Computed values

* ZrNb2C (P63/mmc), on the lattice of TiNb2C: LDA average DOS within approximately ±0.2 eV of the Fermi level 0.826 states/eV per atom
* Ca4SO3 (Pm-3m): GGA-PBEsol formation energy from the elements -2.6 eV atom⁻¹
* Na4H3I (Pm-3m): PET-OMAD-S (machine-learned potential) formation energy from the elements -0.3 eV atom⁻¹
* γ-TiCu (P4/nmm), at 4.5 GPa: r²SCAN average volume per atom 14 Å³ per atom; vs measured: TiCu (P4/nmm) at ambient pressure: volume = 14.22 Å³/atom (diffraction)